PBE predicts that a (0001) slab of trigonal CeZrRe$_4$ [P-3m1] (terminated at a different atomic plane) has a surface energy of 2.00 J/m2. RPBE predicts that a (10-11) slab of hexagonal BaAlGe [P-6m2] has a barrier to splitting gaseous NH3 in RPBE of 0.61 eV, a barrier to splitting adsorbed NH3 in RPBE of 1.02 eV, a transition-state energy for splitting NH3 in RPBE of 0.61 eV, an adsorption energy of whole NH3 in RPBE of -0.41 eV and an energy of NH3's fragments side by side in RPBE of -0.40 eV. Our DFT code (PBE) gives Pt(111), 170 °C, 1000 Pa a lowest exchange energy with the second layer of 0.00 eV, a barrier of O + H of 1.06 eV, a barrier of OH + H of 0.24 eV and a log10 of the cleaning time in seconds of -1.13. effective-mass theory with HSE06 parameters and dopant level, in ionisation statistics predicts that Mg-doped GaP (4×10¹³ cm⁻³) under +0.42% strain has a freeze-out temperature of 58.1 K. B3LYP-D3(BJ) predicts that GeH2Cl(NHMe), 250 °C has a reaction energy on oxide of -0.31 eV. Our DFT code (r2SCAN) predicts that GeO2, doped with 10^15.1 cm⁻³ Ga, grown at 950 °C with anion share 1 and 10^0 bar of hydrogen, annealed at 950 °C (remark: hydrogen from H2 or its compound with the anion, whichever gives it the lower chemical potential) has a Fermi level at 300 K of 0.269 eV, an acceptor level of 0.112 eV and a supersaturation of -2.18 eV. RPBE predicts that the (1110) surface of ScIr4In4 [I-4m2] has an adsorption energy of H by RPBE of -0.74 eV, an adsorption energy of CH3 by RPBE of 0.41 eV and an adsorption energy of H less that of CH3 by RPBE of -1.15 eV. r2SCAN+rVV10 gives a (103) slab of tetragonal CsPt$_2$P$_2$ [I4/mmm] a surface energy of 0.42 J/m2. Our DFT code (PBEsol) predicts that Si: the Si(001) surface with 1 Cl, 1 Ge and 3 H added, structure 4adf0e has an energy from the start of -3.60 eV. PBE gives LiPt [Pm-3m] a volume of 12.9 Å³/atom. In experiments on LiPt (P-6m2), the volume is 13.62 Å³/atom (diffraction). Quantum ESPRESSO (PBE, equivalent core) gives the +1%-strained H$_3$CO–Si–Si–SH dimer configuration a Si 2p shift of the left atom of 0.79 eV. PBE predicts that orthorhombic KTh$_2$Te$_6$ [Amm2] has a volume of 36.9 Å³/atom. r2SCAN predicts that a (112) slab of orthorhombic HfPtGe [Pnma] has a work function of 4.49 eV. r2SCAN predicts that rhombohedral ThU$_3$Al$_8$ [R3m] has a net moment of 0.32 μB/atom. r2SCAN+rVV10 predicts that rhombohedral Cs$_2$CeB$_6$O$_{12}$ [R-3] has a net moment of 0.00 μB/atom. r2SCAN gives Pr2Ni3Ge5 [Ibam] a volume of 17.3 Å³/atom. r2SCAN gives trigonal CaAs$_2$O$_6$ [P-31m] a net moment of 0.00 μB/atom. r2SCAN, against HSE06's band edges gives H in an interstitial position (H$_{i}$) in orthorhombic La$_2$SeS$_2$ [Pnma] a defect's donor level, below the conduction-band bottom of 0.44 eV, an interstitial hydrogen's acceptor level above the valence-band top of 1.06 eV and a defect's deepest level, from the nearer band edge of 0.44 eV. r2SCAN gives tetragonal Ca$_5$Pd$_2$Si [I4/mcm] a net moment of 0.07 μB/atom. Our DFT code (r2SCAN) gives Cd-doped (10^17 cm⁻³) InSe alloyed with 20% GaSe and grown at 325 °C with an anion share of 0.6 a log10 of the holes per cm³ of 16.91, a log10 of the compensating charge per cm³ of 14.04 and a supersaturation of 0.180 eV. PBE gives cubic RaIr$_2$ [Fd-3m] a volume of 21.6 Å³/atom. a hybrid's calculation of manganese's light (HSE06 ΔSCF on r2SCAN+U's structure, scaled to measurement) predicts that double perovskite Ca$_3$TeO$_6$ has an energy of Mn²⁺'s emission of 2.14 eV. GW (G₀W₀@r2SCAN) predicts that MgCdSiSe4 [I-4] has a calculated band gap of 3.35 eV. Our DFT code (PBEsol) predicts that SiC: 4H-SiC with 1 C, 1 N and 1 O added, and 2 Si removed, structure cc1b23 has an energy from the start of -14.97 eV.